First-principles data

With r2SCAN+rVV10, we obtain for α-Ge3N4 a formation energy of -0.23 eV/atom. Experimentally, Ge3N4 (phase not stated) has a formation enthalpy of -65.3 kJ/mol (298 K).
With r2SCAN+rVV10, we obtain for Ca3PtAs2 [Pnma] a calculated density of 5.41 g cm⁻³, an energy above the lowest-energy combination of other phases of 45 meV/atom and an E_coh of 4.38 eV/atom.
With r2SCAN+rVV10, we obtain for trigonal FeGa2S4 a formation energy of -0.72 eV/atom.
With r2SCAN+rVV10, we obtain for a (100)-oriented Ag2HgSI2 surface [Cmc2_1] an E_surf of 0.23 J m-2.
With r²SCAN, we obtain for Mg3Rh2Hg [P4/mmm] a compression modulus of 98 GPa.
Calculations on Cs2Pd2Sb [R-3m] with r2SCAN+rVV10 yield a formation energy of -0.38 eV/atom.
Calculations on a (40-1)-oriented InNbO4 surface [C2/m] with r²SCAN yield an E_surf of 0.81 J m-2.
With r²SCAN, we obtain for Ni2Rh3 [C2/m] a shear elastic modulus of 112 GPa and a modulus of elasticity of 289 GPa.
Calculations on Cu8Ge3 [C2/m] with r²SCAN yield an atomic volume of 12.6 Å³ per atom.
With r2SCAN+rVV10, we obtain for Cs3TeF [Pm-3m] an atomic volume of 38.5 Å³ per atom.
With r²SCAN, we obtain for a (010)-oriented Zr2O surface [Pbcn] a WF of 3.17 eV.
Calculations on NaInSi2O6 [C2/c] with HSE yield a magnetization M of 0.00 Bohr magnetons per atom.
Calculations on B32 LiZn with r²SCAN yield an atomic volume of 14.2 Å³ per atom. In the lab, LiZn (Fd-3m) shows a volume of 15.14 Å³/atom (diffraction).
With RPBE, we obtain for a (10-2)-oriented FeCo6Zn3 surface [P2_1/m] (remark: on (10−2), C nearest to Co, O to Fe) a dissociative adsorption barrier of gas-phase CO2 (RPBE) of 0.508 eV.
With r²SCAN, we obtain for TaMoB2 [Amm2] a calculated density of 11.53 g cm⁻³, an energy above the lowest-energy combination of other phases of -5 meV/atom, an E_coh of 7.20 eV/atom and a total DOS at the Fermi energy of 0.37 per eV per atom.
With a learned potential, harmonic, on a structure that the potential relaxed and DFT didn't, we obtain for Pr2C2Te [C2/c] a wavenumber of the lowest-lying q = 0 optical phonon computed with an ML potential (negative for an unstable mode) of 62 cm-1, a highest zone-centre mode wavenumber from an ML force field neglecting LO/TO splitting of 1549 cm-1, a lowest cell-doubling zone-boundary phonon frequency (MLIP, imaginary modes shown as negative) of 34 cm-1, a most negative phonon frequency (MLIP, 0 if no imaginary modes) of 0 cm-1, a phonon ω_max (MLIP) of 1549 cm-1 and an average phonon frequency from a machine-learning interatomic potential of 283 cm-1.
With r2SCAN+rVV10, we obtain for Sn6GeO8 [F-43m] a compression modulus of 41 GPa.
With r²SCAN, we obtain for CaCuIn4 [Cmcm] a shear elastic modulus of 26 GPa and a modulus of elasticity of 68 GPa.
Calculations on Ti8Ni8H [P4/mmm] (no spin) with r²SCAN yield a formation energy of -0.34 eV/atom.
With HSE, we obtain for NaNbWO6 [Imma] an atomic volume of 15.2 Å³ per atom.
Calculations on the (001) surface of La2Pd3Ag4 [Cmcm] with r²SCAN yield an E_surf of 1.00 J m-2.
With a fit to the RPA's screening (on r2SCAN's bands), we obtain for Sc2Ti2O7 [Fd-3m] a screening wave vector of 1.44 Å⁻¹.
With r2SCAN+U+rVV10, we obtain for Na3MoO4 [Pmn21] a magnetization M of 0.00 Bohr magnetons per atom.
Calculations on Hf3C2 [Fddd] with r²SCAN yield a F adsorption energy (r2SCAN) of -2.737 eV.
With r2SCAN+U with independent particles and HSE06's gap, where absorption reaches 1 per μm, we obtain for Sr2FeWO6 [P2_1/c] (gap: HSE06, wavelength: 589, thickness: 500) a threshold energy hν for an absorption coefficient of 1 per micron of 2.14 eV.
Calculations on Bi7AlV24O72 [C2] with HSE yield a calculated bandgap of 3.69 eV.
Calculations on PbSb2Te4 [R-3m] with r2SCAN+rVV10 yield a calculated density of 6.87 g cm⁻³ and an E_coh of 2.90 eV/atom.
Calculations on Ba16Sc7VMo8O48 [I4/mmm] with r2SCAN+U yield a formation energy of -3.07 eV/atom.
With HSE06 with spin-orbit coupling where it matters, averaged at 300 K, over all directions, we obtain for Ag2HgSnTeS3 [Cm] an average hole effective mass (HSE06) of 0.67 m0.
Calculations on Zn2Sn2Sb3P [C2] with r2SCAN+rVV10 yield a shear elastic modulus of 30 GPa and a modulus of elasticity of 77 GPa.
With r²SCAN, we obtain for a (110)-oriented IrAl5 surface [I4/mcm] a WF of 4.36 eV.
With r2SCAN+U+rVV10, we obtain for CoMoSeO6 [P2_1] a shear elastic modulus of 19 GPa and a modulus of elasticity of 51 GPa.